Calculated properties

Task: estimate the r²SCAN+D3(BJ) result for arsenic(III) oxide (Fdd2, no. 43).
Answer: cell length a 8.523 angstrom, cell length c 4.447 angstrom, volumetric mass density 3.917 g/cc, mean nearest-neighbor separation 1.782 angstrom and average spacing between neighboring layers 4.426 angstrom
Experiment gives As2O3 (arsenolite, Fd-3m) a density of 3.865 g/cm³ (X-ray density).

Q: What does rev-vdW-DF2 give for CrAgP2Se6 (C2, no. 5)?
A: The cell length a is 6.331 angstrom, the b is 10.97 angstrom, the cell length c is 6.971 angstrom, the volumetric mass density is 4.980 g/cc, the mean nearest-neighbor separation is 2.327 angstrom and the conventional-cell β is 106.7 deg.

Q: What does DFT-r2SCAN give for ferruccite (NaBF4) (Cmcm) (remark: doubtful)?
A: The cell length a is 6.732 angstrom, the b is 6.051 angstrom and the cell length c is 6.727 angstrom.
Measurements on NaBF4 (Cmcm) find a = 6.842, b = 6.272, c = 6.795 Å (293 K, synchrotron powder XRD, on the paper's own axes).

Task: estimate the DFT-PBEsol result for hcp Ag (P63/mmc).
Answer: cell length a 2.871 angstrom, cell length c 4.679 angstrom, volumetric mass density 10.73 g/cc, mean nearest-neighbor separation 2.867 angstrom and shortest interatomic distance 2.867 angstrom
In experiments on it, a = 2.93, c = 4.79 Å (diffraction). In experiments on Ag (Fm-3m), the density is 10.5 g/cm³ (bulk).

Task: estimate the DFT-PBE result for HfSi5C6 (Pm, no. 6).
Answer: cell length a 5.494 angstrom, b 3.166 angstrom and cell length c 7.855 angstrom

Task: estimate the DFT-PBEsol result for HfThSi2O8 (I-4m2).
Answer: cell length a 6.877 angstrom and cell length c 6.113 angstrom

Task: estimate the DFT-r2SCAN result for ordered AlAs0.75P0.25 (P-43m, no. 215).
Answer: cell length a 5.624 angstrom

Task: estimate the PBE+D3(BJ) result for a vanadium atom occupying a Zr lattice site in ZrHf2S3Se3 (P3m1, no. 156) (site fraction 1/4).
Answer: cell length a 3.644 angstrom, cell length c 17.68 angstrom, average of the 6 shortest interatomic distances from the doping site 2.495 angstrom and relative variation of the volume per atom -1.872 %

Q: What does DFT-r2SCAN give for ordered GaP0.4As0.6 (Imm2, no. 44)?
A: The cell length a is 3.946 angstrom, the b is 19.72 angstrom, the cell length c is 5.576 angstrom, the volumetric mass density is 4.863 g/cc, the mean nearest-neighbor separation is 2.391 angstrom and the shortest interatomic distance is 2.363 angstrom.

Q: What does DFT-PBE give for a (010) slab of WGeSi (approximately 8 Å in thickness, {001}-oriented with respect to the parent tetragonal axes)?
A: The cell length a is 4.648 angstrom, the b is 4.654 angstrom, the mean nearest-neighbor separation is 2.594 angstrom and the thickness between the outermost atoms is 7.200 angstrom.

Task: estimate the DFT-PBE result for platinum tetrafluoride (Fdd2, no. 43).
Answer: cell length a 9.483 angstrom, b 9.593 angstrom, cell length c 6.042 angstrom, volumetric mass density 6.551 g/cc, mean nearest-neighbor separation 1.928 angstrom and shortest interatomic distance 1.884 angstrom
In experiments on it, a = 9.284, b = 9.59, c = 5.712 Å (293 K, diffraction, on the paper's own axes) and the density is 7.08 g/cm³.

Task: estimate the DFT-PBE result for Al4P2S3 (P-6m2, no. 187).
Answer: cell length a 7.542 angstrom, cell length c 3.485 angstrom, volumetric mass density 2.573 g/cc, mean nearest-neighbor separation 2.408 angstrom and shortest interatomic distance 2.367 angstrom

Q: What does DFT-PBE give for TiMo (Cmmm)?
A: The cell length a is 3.177 angstrom, the b is 4.669 angstrom, the cell length c is 4.308 angstrom, the volumetric mass density is 7.476 g/cc, the mean nearest-neighbor separation is 2.676 angstrom and the shortest interatomic distance is 2.676 angstrom.

Q: What does DFT-PBEsol give for Al substituting for Cd in CdO (F-43m) (1 in 16)?
A: The cell length a is 5.000 angstrom, the average of the 4 shortest interatomic distances from the doping site is 1.809 angstrom and the relative variation of the volume per atom is -2.799 %.

Task: estimate the rVV10 result for 2H-tungsten telluride.
Answer: cell length a 3.597 angstrom, cell length c 14.26 angstrom, volumetric mass density 9.126 g/cc, mean nearest-neighbor separation 2.768 angstrom and average spacing between neighboring layers 7.130 angstrom
Experiment gives WTe2 (orthorhombic, Pmn21) a density of 9.49 g/cm³.

Task: estimate the DFT-PBEsol result for the P_Ge defect in ordered Sn0.5Ge0.5 (R-3m, no. 166) (x_P = 7.14%).
Answer: cell length a 4.324 angstrom, cell length c 21.20 angstrom, average of the 4 shortest interatomic distances from the doping site 2.569 angstrom and relative variation of the volume per atom 0.114 %

Task: estimate the DFT-PBE result for a (11-20) slab of LuScSbBi (~9 Å thick).
Answer: cell length a 7.419 angstrom, b 7.430 angstrom, mean nearest-neighbor separation 2.933 angstrom and thickness between the outermost atoms 7.025 angstrom

Task: estimate the DFT-PBE result for Al5BaO9 (P6_3/mmc, no. 194).
Answer: cell length a 5.702 angstrom and cell length c 13.51 angstrom

Task: estimate the DFT-PBEsol result for PdCoGe2 (P2_1, no. 4).
Answer: cell length a 4.763 angstrom, b 4.729 angstrom, cell length c 4.908 angstrom, volumetric mass density 9.333 g/cc, mean nearest-neighbor separation 2.389 angstrom and conventional-cell β 90.05 deg

Q: What does DFT-PBEsol give for ordered Si0.5Ge0.5 (P3m1, no. 156)?
A: The cell length a is 3.922 angstrom and the cell length c is 9.587 angstrom.

Task: estimate the DFT-PBEsol result for OsMg2H6 (Fm-3m, no. 225).
Answer: cell length a 6.613 angstrom
In experiments on it, a = 6.683 Å (K2PtCl6 type, powder, X-ray and neutron diffraction).

Task: estimate the DFT-r2SCAN result for Re2YSiC (Cmcm, no. 63).
Answer: cell length a 3.945 angstrom, b 10.86 angstrom, cell length c 7.256 angstrom, volumetric mass density 10.71 g/cc, mean nearest-neighbor separation 2.202 angstrom and average distance d_avg from Si to the 6 nearest atoms 2.482 angstrom

Task: estimate the DFT-PBE result for the In_Ge defect (site 2 of 3) in ordered Sn0.125Ge0.625Si0.25 (Cm, no. 8) (x_In = 5%).
Answer: cell length a 8.216 angstrom, b 8.250 angstrom, cell length c 7.099 angstrom, average of the 4 shortest interatomic distances from the doping site 2.648 angstrom and relative variation of the volume per atom 1.328 %

Q: What does rVV10 give for the Sb_W defect in WTaSSe3 (P3m1, no. 156) (site fraction 1/4)?
A: The cell length a is 3.493 angstrom, the cell length c is 12.58 angstrom, the average of the 6 shortest interatomic distances from the doping site is 2.708 angstrom and the relative variation of the volume per atom is 4.087 %.